Computed values

## AgPS in Pnma, at 1.5 GPa
r2SCAN results
volume per atom: 20.2 Å³ per atom

## MoSe2 in C2/m, at 1 GPa
LDA results
volume per atom: 19.3 Å³ per atom

## ordered Tl2S2.5Te0.5 in I4/m
SevenNet-l3i5 (machine-learned potential) results
volume per atom: 26.4 Å³ per atom

## BaSr2CaSn2Ti2O12 in R3m
PBEsol results
volume per atom: 12.7 Å³ per atom

## UCo2Ge2 in I4/mmm
HSE06 results
remark: doubtful
volume per atom: 16.8 Å³ per atom
lab value: volume = 15.81 Å³/atom (diffraction)

## Mo4Cu3 in Fmmm, +1.2% uniaxial strain along [001]
PET-OMAD-S (machine-learned potential) results
volume per atom: 13.8 Å³ per atom

## Fe2Ni5Zn in I4/mmm
MACE-MPA-0 (machine-learned potential) results
volume per atom: 11.5 Å³ per atom

## MnH2 in I4/mmm, at 15 GPa
MS-B86bl results
remark: not the ground state
volume per atom: 5.5 Å³ per atom

## Fe4NiAl5 in P4/mmm
MACE-MPA-0 (machine-learned potential) results
volume per atom: 11.7 Å³ per atom

## Cd2Be3Te5 in I-4m2
MACE-MPA-0 (machine-learned potential) results
volume per atom: 27.8 Å³ per atom

## HfZr3Sb2As2 in P3m1
r2SCAN-L results
volume per atom: 22.3 Å³ per atom

## MgTaCu4 in F-43m
PET-MAD-S 1.6 (machine-learned potential) results
volume per atom: 13.5 Å³ per atom

## V2WSiGe5 in P1, -1.2% uniaxial strain along [010]
r2SCAN results
volume per atom: 14.2 Å³ per atom

## Ta4VPd in Amm2, +3% uniaxial strain along [100]
PBEsol results
volume per atom: 16.4 Å³ per atom

## Zr3Sn in P63/mmc
PET-OMat-S (machine-learned potential) results
volume per atom: 22.3 Å³ per atom
lab value: Zr3Sn (Pm-3n): volume = 22.31 Å³/atom (diffraction)

## TiW2Cu in P4mm
LDA results
volume per atom: 14.4 Å³ per atom

## NaSbSe2 in R-3m
r2SCAN results
volume per atom: 25.7 Å³ per atom

## Mo3Se2S2Te2 in Cm, at 3 GPa
rVV10 results
volume per atom: 20.8 Å³ per atom

## CoNiAl2 in P4/mmm
GAM results
volume per atom: 11.8 Å³ per atom

## Sn3Ge6C in R3m
PET-OMAD-S (machine-learned potential) results
volume per atom: 23.7 Å³ per atom

## Al2STe2 in Imm2
BLYP results
volume per atom: 32.8 Å³ per atom

## PtAg in R-3m, +1% biaxial strain in the (0001) plane
r2SCAN results
volume per atom: 16.2 Å³ per atom

## Ti4Ru3Cu in C2/m
PBEsol results
volume per atom: 14.1 Å³ per atom

## W5CoRu5Pt in Imm2
r2SCAN results
volume per atom: 14.3 Å³ per atom

## BaTiSe3 in P3m1
optB88-vdW results
volume per atom: 27.6 Å³ per atom

## Zr3Ga4 in Immm, +1% biaxial strain in the (001) plane
MACE-MPA-0 (machine-learned potential) results
volume per atom: 19.1 Å³ per atom

## PtGe3SSe3 in Cm
r2SCAN results
remark: doubtful: it relaxed to a cell whose proportions differ from the given one's by over 8%
volume per atom: 24.8 Å³ per atom

## TaRh3B in Pm-3m
r2SCAN results
volume per atom: 13.5 Å³ per atom

## LaPtSbO6 in P312
PBEsol results
volume per atom: 13.8 Å³ per atom

## scheelite-type BaMoO4
r2SCAN results
volume per atom: 16.7 Å³ per atom
lab value: volume = 16.67 Å³/atom (298 K, diffraction)

## Sc2InSe in R-3m, +3% uniaxial strain along [11-20]
PET-OMat-S (machine-learned potential) results
volume per atom: 22.9 Å³ per atom

## KTlZn2As2 in P-3m1
SevenNet-l3i5 (machine-learned potential) results
volume per atom: 26.2 Å³ per atom